Computed values

Within r²SCAN+rVV10, the (0 0 1) surface of In (space group I-43d) (9.0 Å film) is found to have a vacuum work function of 4.0 eV. Experimentally, In (tetragonal, In type, I4/mmm) has a work function of 4.08 eV.

Within PBE, the (0001) surface of rhombohedral Sb (14.7 Å film) is found to have a vacuum work function of 4.2 eV. In experiments on Sb (R-3m), the work function is 4.55 eV (polycrystal, preferred literature value).

Within PBEsol, a thin film exposing the (100) face of TiSi2 (about 7 Å thick, with Zr for the outermost Ti) is found to have a vacuum work function of 3.6 eV.

Within PBE+D3(BJ), a sheet of TaSnSe2S2 (space group Pm) (2 layers) (remark: doubtful) is found to have a vacuum work function of 5.3 eV.

A 2D sheet of SnCuO2 (space group P4mm) (4 layers) was studied in PBE (remark: doubtful), where its vacuum work function equals 4.7 eV.

A 2D sheet of C (space group Fmmm) (3 layers) was studied in optB88-vdW, where its vacuum work function equals 4.6 eV. Experiment gives C (graphene, P63/mmc) a work function of 4.34 eV (monolayer, film).

The (1 1 1) surface of Ru (space group Fm-3m) (13.0 Å film) was studied in MS2, where its vacuum work function equals 5.0 eV. Experimentally, Ru (hcp, P63/mmc) has a work function of 4.68 eV (polycrystal).

Within LDA, the (1 0 0) surface of orthorhombic PtSi (space group Pnma) (5.6 Å film) is found to have a vacuum work function of 5.3 eV. As measured, PtSi (Pnma) has a work function of 5.4 eV (300 K).

A thin film exposing the (0001) face of Te (about 12 Å thick, with S for the outermost Te) was studied in HSE03 (remark: doubtful: this k-mesh is coarse for a metal), where its vacuum work function equals 6.4 eV.

The (1 0 0) surface of NiRu (space group C2/m) (16.7 Å film) was studied in PBE, where its vacuum work function equals 4.8 eV.

Within PBE, the (100) surface of Zn2Al5 (space group C2/m) (4.7 Å film) is found to have a vacuum work function of 4.1 eV.

A thin film exposing the (11-20) face of Bi (about 14 Å thick) was studied in HSEsol (remark: doubtful: this k-mesh is coarse for a metal), where its vacuum work function equals 4.3 eV.

Within PBE, the (0 1 0) surface of Ga6NbTa (space group C2/m) (7.7 Å film) is found to have a vacuum work function of 4.3 eV.

The (1 1 0) surface of MgTi (space group Pm-3m) (14.1 Å film) was studied in PBEsol, where its vacuum work function equals 3.6 eV.

Within PW91, the (110) surface of NbO2 (space group I41/a) (10.3 Å film) is found to have a vacuum work function of 3.8 eV.

The (1 0 0) surface of VScSi2 (space group Pmn21) (7.2 Å film) was studied in PBE, where its vacuum work function equals 3.9 eV.

Within r²SCAN+SOC, the (101) surface of Th3Si2 (space group P4/mbm) (3.6 Å film) is found to have a vacuum work function of 3.1 eV.

Within PBE, a thin film exposing the (001) face of WTa2Si6 (about 13 Å thick ({0001} on the underlying hexagonal axes)) is found to have a vacuum work function of 4.1 eV.

The Mg_Bi defect in a sheet of BiSbSeTe2 (1 in 4) was studied in PBE (remark: doubtful), where its vacuum work function equals 5.2 eV.

Within HSE06, the (111) surface of L12 Pd3Sn (space group Pm-3m) (11.5 Å film) is found to have a vacuum work function of 4.7 eV.

The (0 0 1) surface of Ag2Mg (space group Cmcm) (11.9 Å film) was studied in PW91 (remark: doubtful: the k-mesh, or the interpolation on it, may be too coarse), where its vacuum work function equals 4.3 eV.

Within PBE, the (1 1 0) surface of BiPb (space group P4/mmm) (12.5 Å film) is found to have a vacuum work function of 3.8 eV.

The (0 0 1) surface of Ni2Fe (space group I4/mmm) (10.6 Å film) was studied in PBE, where its vacuum work function equals 4.5 eV.

A vanadium-for-Zr substitution (site 1 of 2) in a sheet of Zr2N2ClBr (1 in 8) was studied in PW91 (remark: doubtful), where its vacuum work function equals 5.2 eV.

Within PBEsol, the (1 0 0) surface of PtMo (space group Pmma) (6.8 Å film) is found to have a vacuum work function of 5.0 eV.

A 2D sheet of ZrTe5 (space group Cmcm) (3 layers) was studied in r²SCAN+D3(BJ), where its vacuum work function equals 4.4 eV.

The (10-10) surface of SnGa (space group P63/mmc) (3.8 Å film) was studied in LDA, where its vacuum work function equals 4.4 eV.

A thin film exposing the (110) face of FeCo (about 10 Å thick, with Al for the outermost Fe) was studied in r2SCAN, where its vacuum work function equals 4.7 eV.

The (0 1 0) surface of Nb2LiO5 (space group Pmmn) (6.1 Å film) was studied in r2SCAN, where its vacuum work function equals 2.9 eV.

The (001) surface of CrSi (space group P213) (4.6 Å film) was studied in PBE, where its vacuum work function equals 4.6 eV. In the lab, CrSi (P213) shows a work function of 3.47 eV (298 K).

Within PBEsol, the (1 1 0) surface of AlNiRuTi (space group P4mm) (4.3 Å film) is found to have a vacuum work function of 4.6 eV.

The (11-20) surface of AlZnSrSi2 (space group P3m1) (4.2 Å film) was studied in PBE, where its vacuum work function equals 4.1 eV.